DFT results

We ran SG4 on TiPdAl [P6_3/mmc, hexagonal] and found that its compression modulus is 151 GPa.

When TiZrSnSe6 [P312, trigonal] is calculated with r2SCAN+rVV10, the compression modulus is 33 GPa.

We ran PET-OMAD-S (machine-learned potential) on Sc3Pd2Al4 [P-6, hexagonal] and found that its compression modulus is 94 GPa.

We ran r2SCAN on Ni2Au [P-3m1, trigonal] (lattice parameters set to Rh2Au values) and found that its compression modulus is 75 GPa.

When Y4Pt4Ga [C2/m] is calculated with SevenNet-0 (machine-learned potential), the compression modulus is 104 GPa.

When Ca2CuRh3 [R-3m, rhombohedral] is calculated with PET-OMat-S (machine-learned potential), the compression modulus is 107 GPa.

When PtGeO [Pca2_1, orthorhombic] is calculated with MACE-MPA-0 (machine-learned potential), the compression modulus is 122 GPa.

When InAl5As3Sb3 [P3m1, trigonal] is calculated with MACE-MPA-0 (machine-learned potential), the compression modulus is 57 GPa.

When Sc2PdPt [P4/mmm, tetragonal] is calculated with PET-OMat-S (machine-learned potential), the compression modulus is 121 GPa.

We ran HSE06 on CoPdS2 [P-6m2, hexagonal] and found that its compression modulus is 122 GPa.

When AuZn [P2_1/m, monoclinic] is calculated with PET-MAD-S 1.6 (machine-learned potential), the compression modulus is 107 GPa. When AuZn (Pm-3m) is measured, the bulk modulus is 131.5 GPa (single crystal, from measured elastic constants).

We ran PET-OMat-S (machine-learned potential) on CuCo3Ni2 [Amm2, orthorhombic] and found that its compression modulus is 190 GPa.

We ran r2SCAN on Li3PtPd8 [R-3m, rhombohedral] and found that its compression modulus is 118 GPa.

We ran PET-OMAD-S (machine-learned potential) on Cu4P3Se4 [P-1] and found that its compression modulus is 43 GPa.

When Sr2ErPt4Al3 [P-4m2, tetragonal] is calculated with PET-OMat-S (machine-learned potential), the compression modulus is 83 GPa.

We ran PBEsol on Pd7Cu [I4/mmm, tetragonal] (lattice parameters set to Ag7Cu values) and found that its compression modulus is 95 GPa.

We ran MACE-MPA-0 (machine-learned potential) on Ta2VFe3 [P6_3/mmc, hexagonal] and found that its compression modulus is 200 GPa.

When HfZrTi2V2Ru2 [P-4m2, tetragonal] is calculated with PBEsol (remark: not the ground state), the compression modulus is 150 GPa.

When HgZn4S3Se2 [I-4m2, tetragonal] is calculated with PBEsol, the compression modulus is 70 GPa.

When Ag5Cu3 [I4mm, tetragonal] is calculated with r2SCAN, the compression modulus is 118 GPa.

We ran r2SCAN on Cd4Ag4Bi3Sb [I4mm] (on the lattice of Mg4Ag4Bi3Sb) and found that its compression modulus is 72 GPa.

When ferroelectric LiTaO3 [R3c] is calculated with MACE-MPA-0 (machine-learned potential), the compression modulus is 118 GPa. When it is measured, the bulk modulus is 125.9 GPa (single crystal, 298 K, constant E, Reuss value from measured single-crystal elastic constants).

We ran MACE-MPA-0 (machine-learned potential) on LaPtAlO6 [P312] and found that its compression modulus is 130 GPa.

When Sc2InTe [P6_3/mmc, hexagonal] (lattice parameters set to Sc2InSe values) is calculated with r2SCAN, the compression modulus is 101 GPa.

When C6H4BCl3N2S [C2/m, monoclinic] is calculated with rVV10, the compression modulus is 14 GPa.

We ran MACE-MPA-0 (machine-learned potential) on TaNi7 [P-6m2, hexagonal] and found that its compression modulus is 204 GPa.

We ran N12 on LaPt2Zn2 [I4/mmm, tetragonal] and found that its compression modulus is 112 GPa.

We ran PET-OMat-S (machine-learned potential) on Mo7Ni [Im-3m, cubic] and found that its compression modulus is 236 GPa.

When InAl5As5Sb [Cm, monoclinic] is calculated with MACE-MPA-0 (machine-learned potential), the compression modulus is 68 GPa.

We ran MACE-MPA-0 (machine-learned potential) on MoFeCo4Al2 [R-3m, rhombohedral] and found that its compression modulus is 229 GPa.

When Al4Ni3Ag [P-4m2, tetragonal] is calculated with MACE-MPA-0 (machine-learned potential), the compression modulus is 128 GPa.

We ran HSE12 on CaCd2S3 [C2/m] (on the lattice of CaMg2S3) and found that its compression modulus is 109 GPa.